C4Cl3CoO4Sn (space group R3) | r²SCAN+D3(BJ) | m_e* 2.85 m0
ZrTiO4 (zirconium titanate) (space group P-421m), uniaxial [001] strain of +2%, laterally clamped | RS-DDH | computed band gap E_g 3.80 eV [lab value: unstrained ZrTiO4 (alloy, Pbcn): band gap = 3.65 eV (diffuse reflectance at room temperature)]